Calculated properties

Ti3MoCo4 intermetallic [R-3m] / HSE06 (remark: doubtful) / calculated band gap 0.00 eV
LaClAt2 [R3m], +3% biaxial strain in the (0001) plane, other dimensions held / N12-SX / calculated band gap 2.84 eV
Ag3AuSb4Te4 [P-1], P-1 configuration, 50% heteroatomic pairs / HSE06 / calculated band gap 0.00 eV
Ti3Si4Ge2 [C2] / r2SCAN / calculated band gap 0.00 eV
ordered K3Zn0.5Cd0.5H5 [I-42m], (001) biaxial strain, ε = -2% / HSE06@PBE / calculated band gap 4.68 eV
La4Ti3O12 [R-3], at 3 GPa / PBEsol / calculated band gap 2.98 eV; vs experimental value: La4Ti3O12 (R-3) at ambient pressure: band gap 3.9 eV (powder, diffuse reflectance)
SrSiNbVO8 [P3] / PBEsol+U / calculated band gap 3.13 eV
B2SbAs [Cm], uniaxial [100] strain of +3% / HSE06 / calculated band gap 1.13 eV
ZrCrSb (zirconium chromium antimonide) [Pnma], +1.6% [010] uniaxial strain, lateral dimensions fixed / PBEsol+DMFT / calculated band gap 0.00 eV
ordered In0.625Ga0.375Se [P3m1] / PBEsol / calculated band gap 0.40 eV
Fe6CoSi (iron cobalt silicide) [P4/mmm], ε_biax = +1.5% in the (110) plane, all other strains zero / r2SCAN / calculated band gap 0.00 eV
TiPt2SSe5 [Cm] / r2SCAN+D3(BJ) / calculated band gap 0.43 eV
ordered Sn0.25Ge0.75O2 [C2/m], uniaxial [100] strain of -2% / LDA / calculated band gap 1.33 eV
NbW2S3Te3 [Cm] / HSE06+D3(BJ) / calculated band gap 0.00 eV
WTiTe4 [Cm] / HSE06 / calculated band gap 0.00 eV
Ba3SrSi2O8 [Amm2] / TASK / calculated band gap 4.96 eV
ordered Si0.5Ge1.5N2O [P1], (001) biaxial strain, ε = +3% / B1WC / calculated band gap 4.40 eV
Mo2Au [I4/mmm], at 20 GPa / r2SCAN / calculated band gap 0.00 eV
antimonselite (Sb2Se3), sheared by +1.5% between the [001] and [010] axes / DD-RSH-CAM / calculated band gap 1.34 eV; vs experimental value: unstrained Sb2Se3 (Pnma): band gap 1.15 eV
Pd2Au3AgIn3 intermetallic [P-62m], pressure: 5 GPa / HSE06 / calculated band gap 0.00 eV
Ba2Se3 [P-1] / HSE06 / calculated band gap 2.08 eV
Cd2Pb4I11Br [Pm], on the lattice of Sr2Pb4I11Br / DD-r2SCANH+SOC / calculated band gap 2.68 eV
ordered Zr0.75Ti0.25O2 [P-43m], (001) biaxial strain, ε = -2.4% / HSE06 / calculated band gap 5.20 eV
AgInSn intermetallic [R3m] / MS-PBEl / calculated band gap 0.00 eV